Simulation summary

According to r2SCAN meta-GGA, Ni9Ru2Cr [No. 123] has a B0 of 203 GPa.
In experiments on VSe2 (1T trigonal, P-3m1), the bulk modulus is 46.5 GPa (300 K, high-pressure powder x-ray diffraction). According to r2SCAN+D3(BJ), 1T-VSe2 [P-3m1] (at 0.5 GPa) has a B0 of 44 GPa.
At the PET-OMAD-S (machine-learned potential) level, BiIn [No. 225] shows a B0 of 48 GPa.
According to SevenNet-l3i5 (machine-learned potential), VCoSi [F-43m] has a B0 of 222 GPa.
According to SevenNet-l3i5 (machine-learned potential), CuBa2O2F2 [No. 139] has a B0 of 76 GPa.
According to vdW-DF-cx, Ca2C [Fm-3m] has a B0 of 58 GPa.
According to PET-OMat-S (machine-learned potential), In2Cu2MgS5 [No. 1] (P1 order) has a B0 of 60 GPa.
At the r2SCAN meta-GGA level, ordered GaAs0.75Sb0.25 [No. 115] shows a B0 of 66 GPa.